Computed values

beta-Ga₂Se₃ [Cc]; PBEsol; volume: 24 Å³ per atom [lab value: volume = 24.56 Å³/atom (diffraction)]
In2AlP2Sb [Imm2]; PBEsol; hole mass (harmonic mean over directions): 0.101 m_e; shear modulus (Hill average): 30.53 GPa; Young's modulus (Hill average): 78.70 GPa; Poisson's ratio (Hill average): 0.289; Vickers hardness (empirical estimate): 4.610 GPa
Al₂B₂N₃P(010) [Cm], 6.7 Å film; r²SCAN; ionization potential: 5.1 eV
In4TeSe2S [Cm], sheet, 2 layers; r2SCAN+D3(BJ); cleavage energy: 0.2 J/m²
HfZr₂TiN₄ [R3m], neutral Ti monovacancy, 32-atom cell, from the pure elements; PBEsol; defect formation energy: 3.5 eV
rock salt SnSe(001), 15.1 Å film; PET-OMat-S (machine-learned potential); surface energy: 0.1 J/m²
Ba₂PCl [R3̄m]; PBEsol; calculated widest gap near the Fermi level: 0.921 eV; calculated gap between filled and empty levels: 0.921 eV
Ru₅Pt₃ [P6̄m2]; AM05; density of states within about 0.4 eV of the Fermi level: 1.063 states/eV per atom